DFT results

Compound  Symmetry  Case  expt.  Theory  Result
SrBiBS4  No. 12  -  -  GGA-PBEsol  mean high-frequency relative permittivity 7.840; zero-frequency electronic refractive index (directional average) 2.800
In2GaAlSb4  No. 160  -  -  vdW-DF3-opt2  calculated bandgap energy 0.0 eV
ordered Mg0.25Zn0.75O  No. 65  -2.4% [100] uniaxial strain, lateral dimensions fixed  Mg0.25Zn0.75O (alloy, wurtzite, P63mc): band gap 3.8 eV (film, 300 K, optical absorption)  PBE0  calculated minimum direct band gap 4.022 eV
BaCaCu  No. 129  at the lattice parameters of BaCaZn  -  HSEsol+SOC  calculated bandgap energy 0.0 eV